{"formula": "MnGaGe", "sg": "P4/nmm, No. 129", "case": "-1.6% uniaxial strain parallel to [100]", "xc": "DFT-PBEsol", "net spin moment [μ_B/atom]": 0.57, "expt.": "unstrained MnGaGe (Cu2Sb type, P4/nmm): saturation moment per atom = 0.553 μB"}
{"formula": "In2NP", "sg": "P3m1, No. 156", "xc": "PET-OMat-S (machine-learned potential)", "volume per atom [Å³/atom]": 21.0}
{"formula": "NaHI2", "sg": "I4/mcm", "xc": "SevenNet-0 (machine-learned potential)", "softest optical mode frequency at q = 0 (negative if unstable) [cm-1]": -1268}
{"formula": "AlPS2Se2", "sg": "P1", "xc": "PET-MAD-S 1.6 (machine-learned potential)", "heat of formation [eV/atom]": -0.60}
{"formula": "AuIrO2", "sg": "P63/mmc, No. 194", "xc": "SG4", "volume per atom [Å³/atom]": 13.0}
{"formula": "CeSnO4", "sg": "P4/mmm, No. 123", "case": "-4.5% isotropic strain within the (001) plane", "xc": "DFT-PBEsol", "strain energy [meV/atom]": 73.99, "direction-averaged in-plane stress σip (positive for tension) [GPa]": -22.52}
{"formula": "SrNiCu2", "sg": "R3m, No. 160", "xc": "TASK", "density of states within about 0.2 eV of the Fermi energy [states/eV per atom]": 0.430, "average band velocity magnitude at EF [10⁵ m/s]": 5.854}
{"formula": "Ti2Rh", "sg": "I4/mmm, No. 139", "case": "-2% uniaxial strain parallel to [001]", "xc": "DFT-r2SCAN", "calculated bandgap energy [eV]": 0.00, "expt.": "unstrained Ti2Rh (phase not stated): band gap = 0 eV (a metal, no gap)"}
{"formula": "Ti3Pt2Au", "sg": "P4/mmm, No. 123", "xc": "OFR2", "density of states within about 0.2 eV of the Fermi energy [states/eV per atom]": 1.191}
{"formula": "KAuO2", "sg": "Cmcm, No. 63", "case": "-1.5% isotropic strain within the (001) plane", "xc": "DSH", "calculated min. direct gap [eV]": 5.693}
{"formula": "CrGeSTe", "sg": "R-3m, No. 166", "xc": "PBEsol+DMFT", "largest long-lived d-shell local moment in the paramagnetic state [μB]": 4.313, "maximum instantaneous local moment of a d shell [μB]": 4.398}
{"formula": "Ti2Ge3C5", "sg": "P3m1, No. 156", "xc": "DFT-PBEsol", "heat of formation [eV/atom]": 0.18}
{"formula": "Ba3GaO5", "sg": "I4/mcm", "xc": "DFT-r2SCAN", "ρ [g/cc]": 6.030, "mean nearest-neighbour distance [Å]": 2.233, "a-axis length [Å]": 7.224, "cell parameter along the c axis [Å]": 11.85, "mean separation ⟨d⟩ between gallium and its 4 closest neighbors [Å]": 1.847}
{"formula": "BaCO3", "sg": "R3m, No. 160", "case": "+1% isotropic strain within the (0001) plane", "xc": "WC", "volume per atom [Å³/atom]": 14.7, "expt.": "unstrained BaCO3 (Pnma): volume = 15.19 Å³/atom (diffraction)"}
{"formula": "ordered Ge0.875Si0.125", "sg": "R3m, No. 160", "xc": "DFT (LDA)", "heat of formation [eV/atom]": 0.01}
{"formula": "Mg5SSeTe3", "sg": "R3m, No. 160", "case": "-1.6% uniaxial strain parallel to [0001]", "xc": "DFT-HSE06", "calculated min. direct gap [eV]": 2.606}